DFT results

Crystal & Symmetry & Case & Theory & Result & measured \\
\hline
Al$_4$Au$_2$YSi & P4/nmm & neutral Si-on-Au antisite defect (5-fold site), 32-atom cell, from the pure elements & DFT (PBEsol) & formation energy E$_f$ 2.18 eV & - \\
anti-ThCr2Si2-type BiLa$_2$O$_2$ & - & substitutional Nb on the Bi site, 1 in 5 & vdW-DF3-opt1 & near-Fermi-level density of states (DOS, window half-width ≈ 0.4 eV) 0.386 states/eV per atom & - \\
RhLaSb$_2$ & - & slab cut parallel to the (100) plane, about 13 Å thick (on the ordered crystal's own axes), with Lu for the outermost La & HSE06 hybrid DFT & theoretical band-gap energy 0.00 eV & - \\
D022 Al$_3$Ta & - & substitutional La on the Ta site, 1 in 9 & r2SCAN meta-GGA & near-Fermi-level density of states (DOS, window half-width ≈ 0.4 eV) 0.210 states/eV per atom & - \\
BaLaCuS3 & Pnma & Cd substituting for Cu, 1 in 8 & HSE06 hybrid DFT & theoretical largest spacing between adjacent energy levels near the Fermi level 1.889 eV; theoretical energy gap between occupied and unoccupied states 0.000 eV & - \\
Ta3AgAu & I4mm & - & r2SCAN meta-GGA & density 16.07 g/cm³; avg. NN distance r$_{NN}$ 2.827 Å; average bond length from Ag to its 14 closest atoms 3.027 Å; average bond length from Au to its 14 closest atoms 3.023 Å & - \\
CuSrSF & P4/nmm & (100) facet, 17.5 Å film & HISS & ionization potential 4.66 eV & - \\
AgBaSbSe$_3$ & P2$_1$/m & (110) facet, 11.3 Å film & HSE06 hybrid DFT & ionization potential 4.68 eV & - \\
PbSnTi$_6$ & Amm2 & - & DFT (PBEsol) & theoretical band-gap energy 0.00 eV & - \\
Ga3Al2P4Sb & Cm & (010) surface, 3.9 Å film & HSE06 hybrid DFT & avg. NN distance r$_{NN}$ 2.321 Å; slab thickness between the outermost nuclei 3.328 Å; min. internuclear distance 2.284 Å & - \\
D03 Fe3Ga & Fm-3m & - & DFT-LDA & near-Fermi-level density of states (DOS, window half-width ≈ 0.4 eV) 1.060 states/eV per atom; spin polarisation in the vicinity of the Fermi level -28.53 %; largest single-site spin moment (m$_{max}$) 2.362 Bohr magnetons & ordered moment = 2.5 μB (for Fe) \\
SiSSe & P21/c & sheet, 3 layers & HSE06+D3 & cleavage energy 0.17 J m⁻² & - \\
GaCu$_2$AgSc$_4$ & R-3m & substitutional Li on the Ag site, 1 in 4 & r2SCAN meta-GGA & near-Fermi-level density of states (DOS, window half-width ≈ 0.4 eV) 0.747 states/eV per atom & - \\
Pd$_8$BaP$_2$ & C2/m & (001) facet, 7.5 Å film & r2SCAN meta-GGA & surface energy 1.25 J m⁻² & - \\
NbHf$_3$CN$_2$ & I4mm & (100) facet, 6.7 Å film & MACE-MPA-0 (machine-learned potential) & surface energy 1.71 J m⁻² & - \\
Pt$_3$SnS$_3$Se$_5$ & Pm & neutral missing S atom (next to 1 Pt and 2 Sn), 24-atom cell & r2SCAN+D3(BJ) & mean radial shift ⟨Δr⟩ of the defect's first neighbours (negative if inward) 0.093 Å; largest displacement of a host atom 0.453 Å & - \\